* DyRuB₂ (201) (Pnma): r2SCAN surface energy 2.19 J m⁻²
* Sc8HfN6 (R-3): r2SCAN formation enthalpy -1.73 eV per atom
* K₂TbCl₅ (Pnma): HSE06 (remark: 4f levels left out) calculated E_g (direct) 6.42 eV
* Pd5Te (C2/m): r2SCAN+rVV10 V/N 16.0 Å^3/atom
* pyrite-type GeN₂: Boltzmann equation in r2SCAN wave-like tunneling fraction of the lattice thermal conductivity at 300 K from the Boltzmann transport equation with r2SCAN 0.36 %, highest-to-lowest directional ratio of lattice thermal conductivity κ_l at 300 K obtained by solving the BTE with r2SCAN force constants 1.00, lattice thermal conductivity along the least conductive direction at 300 K (r2SCAN) 77.0 W/m-K, average relative linewidth ⟨Γ/ω⟩ at 300 K from the r2SCAN phonon Boltzmann equation 0.49 %, isotropic average of the lattice thermal conductivity tensor at 300 K (Boltzmann transport, r2SCAN meta-GGA) 77.26 W/m-K
* α-bismuth ferrite, start: r²SCAN: spin-polarised G0W0@r2SCAN E(lowest empty d) − E_CBM (G0W0, r2SCAN starting point) 0.00 eV
* cadmium fluoride (P4₂/mnm): r2SCAN0 calculated E_g (direct) 6.18 eV, theoretical density 5.53 g/cm^3, decomposition energy ΔE_d (compound minus competing phases) 43 meV per atom [observed: CdF2 (Fm-3m): smallest direct gap = 8.7 eV, density = 6.382 g/cm³ (293 K)]
* RhCu₂Al₇ (112) (P4/mnc): r2SCAN surface energy 1.32 J m⁻²
* TlPb4Se5 (I4/m): r2SCAN magnetic moment per atom 0.00 μ_B/atom
* TlNbCl₆ (C2/c): HSE06 calculated E_g (direct) 3.17 eV
* Mo3B (Cmcm): r2SCAN formation enthalpy -0.19 eV per atom
* Ni₂Pd₃ (110) (C2/c): r2SCAN work function φ 4.75 eV
* YSc₂S₄ (Cmmm): r2SCAN magnetic moment per atom 0.00 μ_B/atom
* La₄SnBi₂ (312) (I4̄2d): PBEsol surface energy 0.90 J m⁻²
* Zr₂TcRu (Fm3̄m): r2SCAN λ × mean-squared phonon energy from r2SCAN (SOC correction included, if any) 70 meV², logarithmic average phonon frequency ω_log in r2SCAN, including any spin-orbit correction 18.8 meV
* TaNiPt₂ (Pmmn): r2SCAN V/N 14.5 Å^3/atom